{"compound": "In2SbSe", "space_group": "C2/m", "method": "HSE12s+SOC", "calculated band gap [eV]": 0.00}
{"compound": "orthorhombic MgO2Sn", "space_group": "No. 40", "method": "HSE06", "calculated band gap [eV]": 3.03}
{"compound": "BaZnP", "system": "(010) film, about 12 Å thick (on the ordered crystal's own axes)", "method": "HSE06", "calculated band gap [eV]": 0.67}
{"compound": "Zn3S2Te", "space_group": "P63mc", "method": "HSE06", "calculated band gap [eV]": 1.19}
{"compound": "HgZn3STe3", "space_group": "P3m1", "system": "(11-20) surface, 8.5 Å film", "method": "HSE06", "calculated band gap [eV]": 2.20}
{"compound": "monoclinic Au2Ga4Sr3", "space_group": "No. 12", "system": "(010) facet, 6.7 Å film", "method": "HSE06", "calculated band gap [eV]": 0.00}
{"compound": "CsZnCd3PAs2", "space_group": "Fmmm", "method": "N12", "calculated band gap [eV]": 0.29}
{"compound": "Ge2IrLa", "system": "(001)-oriented slab, about 9 Å thick, with Cu for the outermost Ir", "method": "HSE06", "calculated band gap [eV]": 0.00}
{"compound": "plattnerite (plumbic oxide)", "system": "(001) facet, 3.4 Å film", "measured": "bulk PbO2 (β, P42/mnm): optical gap = 1.7 eV", "method": "HSE06", "calculated band gap [eV]": 2.55}
{"compound": "triclinic TaW", "space_group": "No. 2", "system": "(010) facet, 10.5 Å film", "method": "PBEsol", "calculated band gap [eV]": 0.00}
{"compound": "monoclinic barium indium oxide", "space_group": "No. 12", "system": "(001) facet, 5.9 Å film", "measured": "Ba2In2O5 (Ima2): optical gap = 2.94 eV (at an unstated temperature, by diffuse reflectance spectroscopy, on a polycrystal)", "method": "PBEsol", "calculated band gap [eV]": 1.21}
{"compound": "tetragonal CuPtZr4", "space_group": "No. 123", "system": "(110) facet, 4.6 Å film", "method": "HSE06", "calculated band gap [eV]": 0.00}
{"compound": "monoclinic MoNb2Se6", "space_group": "No. 12", "system": "ultrathin sheet, 2 layers", "method": "HISS", "calculated band gap [eV]": 0.00}
{"compound": "orthorhombic CHf2N2Zr", "space_group": "No. 71", "system": "(001) facet, 9.7 Å film", "method": "HSE06", "calculated band gap [eV]": 0.00}
{"compound": "hexagonal CuRu", "space_group": "No. 187", "method": "PBEsol", "calculated band gap [eV]": 0.00}
{"compound": "monoclinic PtSn2", "space_group": "No. 14", "system": "(010) facet, 6.6 Å film", "method": "HSE06", "calculated band gap [eV]": 0.00}
{"compound": "rhombohedral Ag3Cu4", "space_group": "No. 166", "system": "(11-20) facet, 4.1 Å film", "method": "r²SCAN+SOC", "calculated band gap [eV]": 0.00}
{"compound": "orthorhombic CSi6Sn3", "space_group": "No. 44", "system": "(100) facet, 7.8 Å film", "method": "HSE06", "calculated band gap [eV]": 0.00}
{"compound": "monoclinic BaFSbSe2", "space_group": "No. 14", "system": "ultrathin sheet, 1 layer", "method": "r²SCAN+D3(BJ)", "calculated band gap [eV]": 1.70}
{"compound": "VNi", "space_group": "P4/nmm", "system": "(110) surface, 10.4 Å film", "method": "HSE06", "calculated band gap [eV]": 0.00}
{"compound": "tetragonal AuNiPdTi", "space_group": "No. 119", "system": "(100) facet, 9.6 Å film", "method": "r2SCAN", "calculated band gap [eV]": 0.00}
{"compound": "orthorhombic AgLa2Mg4Pt", "space_group": "No. 38", "method": "HSE06", "calculated band gap [eV]": 0.00}
{"compound": "ScZn2Zr", "system": "(010)-oriented slab, about 14 Å thick ({110} on the underlying cubic axes), with Li for the outermost Sc", "method": "HSE06", "calculated band gap [eV]": 0.00}
{"compound": "rhombohedral Al3As5B2", "space_group": "No. 160", "system": "(11-20) facet, 5.6 Å film", "method": "HSE06", "calculated band gap [eV]": 0.68}
{"compound": "tetragonal Pd5Zn4Zr", "space_group": "No. 123", "method": "r2SCAN", "calculated band gap [eV]": 0.00}
{"compound": "BiSbSe3", "system": "ultrathin sheet", "method": "PBEsol", "calculated band gap [eV]": 0.60}
{"compound": "orthorhombic CuK2NbSe4", "space_group": "No. 70", "system": "(010) facet, 16.7 Å film", "method": "LDA", "calculated band gap [eV]": 1.08}
{"compound": "orthorhombic AlPd2Sr", "space_group": "No. 59", "system": "(010) facet, 13.8 Å film", "method": "mBEEF", "calculated band gap [eV]": 0.00}
{"compound": "monoclinic Pt2S3Se", "space_group": "No. 11", "system": "ultrathin sheet, 2 layers", "method": "HSE06+D3", "calculated band gap [eV]": 1.48}
{"compound": "orthorhombic Ir6Mg5Ti", "space_group": "No. 71", "system": "(001) facet, 6.5 Å film", "method": "HISS", "calculated band gap [eV]": 0.00}
{"compound": "trigonal Co3FePd2", "space_group": "No. 164", "system": "(10-10) facet, 9.0 Å film", "method": "r²SCAN+rVV10", "calculated band gap [eV]": 0.00}
{"compound": "orthorhombic Ag2AlBaSe4", "space_group": "No. 23", "method": "HSE06", "calculated band gap [eV]": 0.00}